Calculated properties

Within sX-LDA, Hf2PdAs4 (P-4m2, No. 115) ([110], [001] shear strain component = +2.25%) is found to have a calculated energy gap of 0.00 eV. TiBi2ScO6 (R3) was studied in DFT-HSE06 (remark: doubtful: a missing or small moment may come from starting with too little spin, or none), where its calculated energy gap equals 0.00 eV. Within HSE06+D3(BJ), Hf2Ti2SnS10 (C2/m) (+0.8% biaxial strain in the (100) plane) is found to have a calculated energy gap of 1.25 eV. Ba2Mg2Sb3 (C2/m) (+1% uniaxial strain along [001], other dimensions held) was studied in DFT-HSE06, where its calculated energy gap equals 0.76 eV. Within DFT-HSE06, palladium diselenide (PdSe2) (Pnnm, No. 58) is found to have a calculated energy gap of 0.00 eV. In the lab, PdSe2 (layered pentagonal, Pbca) shows a band gap of 0.49 eV (300 K, photoconductor spectral response). HgZn6Se7 (R3m, No. 160) was studied in DFT-HSE06, where its calculated energy gap equals 1.32 eV. Within DFT-PBEsol, Hf2Nb3WN6 (Amm2, No. 38) is found to have a calculated energy gap of 0.00 eV. CuAu6Al (P4/mmm, No. 123) was studied in DFT-r2SCAN, where its calculated energy gap equals 0.00 eV.